DFT results

At the rigid-ion Morse (force field) level, MgZnO2 (space group Cm) (+0.75% biaxial strain in the (001) plane) shows a volume per atom of 12 Å³/atom.
According to LDA, an ultrathin sheet of ZrPI (+3% equibiaxial in-plane strain) has a lowest Γ-point phonon frequency excluding acoustic modes (imaginary reported as negative) of 90.66 1/cm.
At the LDA level, tetragonal niobium manganese boride Nb₂MnB₂ (space group P4/mbm, tetragonal) (moments aligned ferromagnetically) shows a mean density of states in a window of roughly ±0.2 eV centred on EF of 0.577 states/eV per atom, a degree of spin polarisation around EF of 21.01 % and a largest atomic spin magnetic moment of 0.326 μ_B.
At the HSE06@PBE level, trigonal ordered WS₀.₇₅SeTe₀.₂₅ (space group P3m1, trigonal) (pressure: 0.5 GPa) shows a theoretical electronic band gap of 1.0 eV.
According to HSE06@PBE, vacancy-ordered double perovskite cesium chlorostannate (space group Fm3̄m, cubic) (+0.8% strain applied along the [001] axis) has a theoretical electronic band gap of 4.0 eV. Experimentally, unstrained Cs2SnCl6 (cubic vacancy-ordered double perovskite, Fm-3m) has an optical gap of 3.97 eV (powder, UV-visible reflectance/absorption).
According to r2SCAN, ZrGa2-type TiAl₂ (+1.5% (001) biaxial strain, out-of-plane dimension fixed) has a theoretical electronic band gap of 0.0 eV.
According to LDA, tetragonal potassium barium titanium oxide KBaTi₂O₆ (space group P4/mmm, tetragonal) (biaxial ε∥ = +2.4%, (001) plane) has a volume per atom of 12 Å³/atom.
At the PBE level, half-Heusler ScPdSb (remark: without LO-TO splitting) shows a highest optical phonon frequency at Γ of 206 1/cm.